{"compound": "Rh3PtIn4", "space_group": "Im-3m", "method": "r2SCAN+rVV10", "volume per atom [A^3/atom]": 16.6}
{"compound": "CdPb3I8", "space_group": "R-3m", "method": "a hybrid's calculation of manganese's light (HSE06 ΔSCF on r2SCAN+U's structure, scaled to measurement)", "Mn²⁺ emission energy [eV]": 1.86}